Calculated properties

Mg3Zn3S4Te2 (space group P3m1) | r²SCAN+SOC | calculated E_g (direct) 0.396 eV
SrAg6F8 (space group R-3), +3% uniaxial strain along [1-100] | HSE | calculated E_g (direct) 2.444 eV
MgHg2Pb2S5 (space group Imm2) | GW (G₀W₀@PBEsol) | calculated E_g (direct) 1.396 eV
wurtz-stannite MgCu2SiS4, +1.5% biaxial strain in (001), no Poisson relaxation | HSE | calculated E_g (direct) 2.968 eV [experiment: unstrained MgCu2SiS4 (Pmn21): band gap = 3.2 eV (powder, UV/Vis/NIR diffuse reflectance)]